First-principles data

compound, symmetry, system, method, remark, energy of formation [eV per atom], lab value
ordered Ta0.5Nb0.5Au4Ag, "P4/mmm, No. 123", -, DFT-PBEsol, -, -0.09, -
Co3PdNi4, "Pmm2, No. 25", -, PET-OMat-S (machine-learned potential), -, 0.03, -
Ni5Mn3, I4/mmm, -, DFT-r2SCAN, -, -0.19, -
Y2IrPd3, "R-3m, No. 166", -, DFT-PBEsol, -, -0.76, -
GeBi2Te4, "R-3m, No. 166", "R-3m ordered phase, 20% dissimilar pairs", r²SCAN+rVV10, -, -0.18, "GeBi2Te4 (alloy, R-3m): formation enthalpy = -114 kJ/mol (quantitative DTA)"
Sr2CaHf3O9, "Pm, No. 6", -, DFT-PBEsol, -, -3.42, -
SrMgPd4Sn2, "R-3m, No. 166", -, optB88-vdW, doubtful: it includes the strain energy of another functional's geometry, -0.69, -
IrCoCu2Al6, "P3m1, No. 156", -, DFT (LDA), doubtful: it includes the strain energy of another functional's geometry, -0.51, -
BaTiSe3, P4mm, -, DFT-r2SCAN, -, -1.68, -
MnPd2Al, "P4/mmm, No. 123", -, DFT-PBEsol, not the ground state, -0.52, -
gallium antimonate, "C2/m, No. 12", -, OFR2, doubtful: it includes the strain energy of another functional's geometry, -1.55, -
TaPt2S2Se4, P3m1, -, DFT (LDA), doubtful: it includes the strain energy of another functional's geometry, -0.55, -
MgLa2TaO6, R-3, -, DFT-PBEsol, -, -3.17, -
Hf3Zr3PtCu, "R3, No. 146", -, optPBE-vdW, -, -0.26, -
LaIrSbO6, "P312, No. 149", -, DFT-PBEsol, -, -1.89, -
In4SiS3, P2/c, -, DFT-PBEsol, -, -0.32, -